Formula	Space group	Method	Theoretical minimum direct energy gap [eV]	expt.
Pb2HgO2Br2	C2/m, #12	rev-vdW-DF2	2.36	-
alpha-cristobalite SiO2	P41212, #92	HSE06	7.63	SiO2 (P42/mnm): optical gap 8.75 eV (single crystal, 290 K, optical absorption threshold)